Within LDA, Co1 I6 Sr2 (C2/m) is found to have a highest spin magnetic moment among all atomic sites of 2.245 μ_B.

Mo1 V2 Zn1 (P4/nmm) was studied in LDA, where its magnetization M equals 0.16 μ_B/atom.

sodium lutetium sulfide (NaLuS₂) (R3̄m) ((0001) in-plane biaxial strain of -3%) was studied in DD-RSH-CAM, where its calculated Eg equals 3.67 eV.

magnesium boron nitride (Mg₃BN₃) (P4/mmm) was studied in LDA (remark: doubtful: it includes the strain energy of another functional's geometry), where its E_form equals -1.06 eV per atom.

Within HSE06, Al1 In5 Sb6 (R3) is found to have a calculated direct band gap of 0.555 eV.

Within PBEsol, Co4 Mn3 Zn1 (R3̄m) is found to have a magnetization M of 1.38 μ_B/atom.

Within LDA, PtPd2Al (Fmmm) is found to have a cell volume per atom of 14.0 A^3/atom.

Within HSE06, Rh1 Sn2 (Fm3̄m) ((001) in-plane biaxial strain of -1%) is found to have a density of states within about 0.2 eV of the Fermi energy of 0.307 states/eV per atom, an average vF of 9.964 10⁵ m/s, an elastic strain energy of 2.510 meV/atom and an avg. in-plane stress (+ = tension) of -1.830 GPa.

Within PBEsol+SOC, Hf1 S1 Se5 V2 (P3m1) is found to have a density of states within about 0.2 eV of the Fermi energy of 0.435 states/eV per atom, a highest spin magnetic moment among all atomic sites of 1.136 μ_B and a maximum absolute m_orb over all atomic sites of 0.011 μ_B.

In experiments on Zn3N2 (cubic anti-bixbyite, Ia-3), the optical gap is 1.31 eV (film, optical transmittance and reflectance). Within HSE06, Zn3N2 (R-3c) is found to have a calculated direct band gap of 1.016 eV.

Within TASK, Ge1 Mn2 Se4 (I4̄2m) is found to have a calculated Eg of 1.73 eV.

B2 Ba1 O6 Pb1 (R3̄) was studied in r²SCAN, where its electron effective mass equals 0.85 m_0.